compound, symmetry, method, E_form [eV/atom], lab value
PtSb2, "Pnnm, No. 58", PET-OMAD-S (machine-learned potential), -0.46, "PtSb2 (Pa-3): formation enthalpy -161 kJ/mol (at 298 K, by direct synthesis calorimetry)"